DFT results

## TlAgMnBr₅ in C2/c
r2SCAN+U+rVV10 results
average volume per atom: 30.2 Å3/atom

## VWRh2 in P4/mmm
r2SCAN results
average volume per atom: 14.0 Å3/atom

## La₅AuTe₄ in I4/m
r2SCAN+rVV10 results
average volume per atom: 33.0 Å3/atom

## RhSe in R3m
r2SCAN results
average volume per atom: 17.9 Å3/atom
experiment: RhSe (P63/mmc): volume 15.95 Å³/atom (diffraction)

## BiBr11 in P-1
r2SCAN+rVV10 results
average volume per atom: 35.9 Å3/atom

## Ra2CeUO6 in Fm-3m
r2SCAN+U results
average volume per atom: 18.2 Å3/atom

## Hf4CuAu in P4/mmm
r2SCAN results
average volume per atom: 19.4 Å3/atom

## TiV₃W₄ in Pmmm
r2SCAN results
average volume per atom: 14.8 Å3/atom

## Hf₄InSnC₂ in P6̄m2
r2SCAN results
average volume per atom: 17.4 Å3/atom

## Li5(PO4)F2 in Amm2
r2SCAN results
average volume per atom: 9.1 Å3/atom

## Ca₂AlGe₂ in P4/mbm
r2SCAN results
average volume per atom: 22.3 Å3/atom

## TlNiAsO₄ in R3̄
r2SCAN+U results
average volume per atom: 15.5 Å3/atom

## C₂H₁₂FeN₁₀O₆ in P1̄
r2SCAN+rVV10 results
average volume per atom: 8.9 Å3/atom
experiment: volume 9.81 Å³/atom (273 K, diffraction)

## Ca2Cu3Ga4 in Fmmm
r2SCAN results
average volume per atom: 17.9 Å3/atom

## C₁₃H₁₅BrO₃ in P2₁
r2SCAN+rVV10 results
average volume per atom: 9.7 Å3/atom

## Ta₂Pd₉Au in P4/mmm
r2SCAN results
average volume per atom: 15.4 Å3/atom

## YZrZn4 in Pmmm
r2SCAN results
average volume per atom: 18.3 Å3/atom

## LiYPtGe in F4̄3m
r2SCAN results
average volume per atom: 17.2 Å3/atom

## Au₂S in P4/nmm
r2SCAN+rVV10 results
average volume per atom: 22.5 Å3/atom
experiment: Au2S (Pn-3m): volume 21.09 Å³/atom (diffraction)

## Rb₃Sr₂USe₆ in C2/m
r2SCAN+rVV10 results
average volume per atom: 32.8 Å3/atom

## C7H6CuIN4 in C2
r2SCAN+rVV10 results
average volume per atom: 11.9 Å3/atom
experiment: volume 12.37 Å³/atom (200 K, diffraction)

## Ti₄Ni₃Pd in R3̄m
r2SCAN results
average volume per atom: 14.0 Å3/atom

## MgHf2Zr2 in Cmcm
r2SCAN results
average volume per atom: 22.7 Å3/atom

## C₁₄H₁₈O₂ in P1̄
r2SCAN+rVV10 results
average volume per atom: 7.8 Å3/atom